formula & symmetry & case & measured & theory & cell parameter a [Å] & b [Å] & c-axis lattice parameter [Å] & density ρ [g cm⁻³] & average nearest-neighbor distance [Å] & shortest O–X distance (X in the first shell) [Å] \\
\hline
wolframite-type GaTaO4 & P2/c & +2% biaxial strain in the (010) plane & GaTaO4 (P2/c): a = 4.593, b = 5.569, c = 4.965 Å (298 K, synchrotron powder XRD, on the paper's own axes) & HSE & 4.688 & 5.475 & 5.063 & 8.042 & 1.943 & 1.907 \\